Computed values

Q: What does PBE give for cubic BaTiO3 (No. 221) (relaxed from Pmmm)?
A: The G_H is 106.9 GPa, the Hill-averaged Young's modulus is 263.2 GPa, the elastic stiffness c11 is 283.3 GPa, the elastic stiffness c12 is 103.2 GPa and the elastic stiffness c44 is 119.8 GPa.
When it is measured, the Young's modulus is 120 GPa (cubic, ceramic, above Tc), the C11 is 214 GPa (cubic), the C12 is 140 GPa (cubic) and the C44 is 119 GPa (cubic). When BaTiO3 (tetragonal, P4mm) is measured, the shear modulus is 67 GPa (293 K, polycrystal average from single-crystal data).

Task: estimate the PBEsol result for RbCaInP2 (No. 115) ((001) in-plane biaxial strain of +1.2%).
Answer: min. optical phonon freq. at Γ (imag. as negative) 45.52 cm⁻¹

Task: estimate the LDA result for GeSc2SeTe3 (Imm2) (+3% uniaxial strain along [010], other dimensions held).
Answer: uniaxial stress (tension positive) 4.082 GPa

Task: estimate the PET-MAD-S 1.6 (machine-learned potential) result for WIr3O8 (C2/m) (+0.75% biaxial strain in the (100) plane).
Answer: V/N 11 Å³ per atom

Task: estimate the MACE-MPA-0+D3(BJ) (machine-learned potential) result for MgGaScO4 (Imma) (remark: without LO-TO splitting).
Answer: maximum zone-center phonon frequency (no LO-TO splitting) 638 cm⁻¹

Task: estimate the r2SCAN result for Co3PtGeSi3 (No. 6) (remark: doubtful: it includes the strain energy of another functional's geometry).
Answer: formation energy per atom -0.4 eV/atom

Q: What does GLLB-SC give for a sheet of MoTe2 (+1.5% biaxial strain in its plane)?
A: The theoretical minimum direct band gap is 1.364 eV.

Task: estimate the revPBE result for ordered Zr0.75Ti0.25O2 (No. 25).
Answer: orientationally averaged effective hole mass (harmonic average) 1.615 m_0

Q: What does Stillinger-Weber (force field) give for ordered CdS0.5Te0.5 (No. 186) (ordering with P3m1 symmetry, 50% of pairs unlike)?
A: The energy relative to the P3m1 ordering with 25% unlike pairs is 0.185 meV/atom.

Q: What does PBEsol give for open-framework Si (Si24) (Cmcm)?
A: The theoretical VBM–CBM gap is 0.4 eV.
Measurements on Si (Cmcm) find a band gap of 1.3 eV (orthorhombic o-Si24 (CAS zeolite type), quasidirect, approximate).

Q: What does PBE give for Si2GeN4 (No. 11) (-1% axial strain in the [010] direction)?
A: The theoretical VBM–CBM gap is 3.8 eV.

Q: What does HSE06 give for NaNbO3 (No. 38)?
A: The theoretical minimum direct band gap is 4.366 eV.
In experiments on NaNbO3 (Pbcm), the smallest direct gap is 4.45 eV (295 K, spectroscopic ellipsometry).

Q: What does r2SCANh give for Hg2Zn2Se2TeS (No. 156) (remark: doubtful: the k-mesh, or the interpolation on it, may be too coarse)?
A: The theoretical VBM–CBM gap is 0.2 eV.

Task: estimate the MACE-MPA-0 (machine-learned potential) result for RePdAs (No. 189) (remark: doubtful: it relaxed to a cell whose proportions differ from the given one's by over 8%; without LO-TO splitting).
Answer: maximum zone-center phonon frequency (no LO-TO splitting) 233 cm⁻¹

Q: What does PBE give for Ir2NiCu (No. 139) (cell parameters taken from Co2NiCu)?
A: The mean nearest-neighbour distance is 2.462 Å and the average of the 12 shortest interatomic distances from the Ir site is 2.510 Å.

Task: estimate the PBEsol result for In3SbBi2 (No. 25) ((001) in-plane biaxial strain of +2%).
Answer: V/N 29 Å³ per atom

Q: What does SevenNet-l3i5 (machine-learned potential) give for Ge2ZrHfO6 (No. 38)?
A: The V/N is 15 Å³ per atom.

Task: estimate the PBE result for NbMo3S8 (No. 25) (remark: doubtful).
Answer: N(E) within ~0.4 eV of E_F 0.237 states/eV per atom

Q: What does PBEsol give for AuAg3 (No. 59)?
A: The N(E) within ~0.2 eV of E_F is 0.242 states/eV per atom.

Task: estimate the PBE result for Y2Ni12As7 (No. 174) ((0001) in-plane biaxial strain of +2%).
Answer: N(E) within ~0.4 eV of E_F 0.635 states/eV per atom, ΔE vs. the undeformed cell 7.368 meV/atom and mean in-plane stress (negative in compression) 3.964 GPa

Task: estimate the vdW-DF result for a sheet of Hf2TiS6.
Answer: E_vac − E_CBM 5.7 eV

Q: What does PBE give for SnGe (P63mc)?
A: The V/N is 30 Å³ per atom.

Task: estimate the PBEsol result for Sn2SiGe3 (P3m1) (+1% biaxial strain in the (0001) plane).
Answer: V/N 26 Å³ per atom

Q: What does revTPSS give for RuRh (R-3m) (-2.25% biaxial strain in the (11-20) plane, other dimensions held) (remark: doubtful: the average over energy may be far from the value at the Fermi level itself, and can even change the other way)?
A: The N(E) within ~0.2 eV of E_F is 0.947 states/eV per atom.